Simulation summary

compound  symmetry  case  theory  remark  V/N [Å³ per atom]  lab value
TaVSn₂  I4mm  at 1 GPa  DFT (PBEsol)  -  20.2  -
MnCo₂In₃  P4/mmm  -  r2SCAN meta-GGA  doubtful  16.2  -
MnGe₄  Im-3m  -  HSE06 hybrid DFT  doubtful  19.3  -
cubic Na₃Sb  -  -  revM06  -  25.4  Na3Sb (P63/mmc): volume = 29.48 Å³/atom (diffraction)
TiRu2NiAl2  Cmmm  -  r2SCAN+rVV10  -  13.1  -
TeSeO₆  R32  2 + 2 superlattice  r2SCAN meta-GGA  -  10.5  -
CaN₂  I4/mmm  -  GAM  -  13.4  -
rhombohedral NiF3  R-3c  -  MACE-MPA-0 (machine-learned potential)  -  12.4  -
TiVC2  P-6m2  -  DFT-LDA  -  10.8  -
ordered Mg₀.₅Cd₀.₂₅Hg₀.₂₅Te  P3m1  -1% biaxial strain in the (0001) plane  r2SCAN meta-GGA  -  34.2  -
BaCdAg₂Zn  F222  -  HSE06 hybrid DFT  -  26.0  -
8H-SiC  -  -3% uniaxial strain along [1-100]  PET-OMAD-S (machine-learned potential)  -  10.1  unstrained SiC (8-layer polytype, P63mc): volume = 10.34 Å³/atom (diffraction)
TiSi  Cmcm  -  r2SCAN+rVV10+SOC  -  14.7  -
Ge₁₃C  I-4m2  -  GFN1-xTB (tight binding)  -  22.5  -
ordered Sn₀.₂₅Ge₀.₆₂₅Si₀.₁₂₅  P3m1  -1.5% uniaxial strain along [0001]  HISS  -  24.7  -
Zn₂SnO₄  Cmmm  -  DFT (PBEsol)  -  11.7  -
ordered Mg₀.₂Cd₀.₈O  I-4  -2.25% uniaxial strain along [001]  MACE-MPA-0 (machine-learned potential)  -  15.9  -
Mg2PtAg  Fm-3m  -  SCAN+rVV10  -  15.9  -
PdCuSb2  P-3m1  -  DFT-LDA  -  19.1  -
B₇NP₆  I-4m2  -2.4% uniaxial strain along [001]  PET-MAD-S 1.6 (machine-learned potential)  -  10.7  -
TaNb₅S₆  P-31m  +1% biaxial strain in the (0001) plane  r2SCAN meta-GGA  -  15.7  -
In5P4Sb  R3m  -  r2SCAN+rVV10  -  27.2  -
MoRuCoSi₃  Pmm2  -  HISS  -  14.2  -
LaAg₂Al  Fm-3m  -  PET-OMat-S (machine-learned potential)  -  22.3  -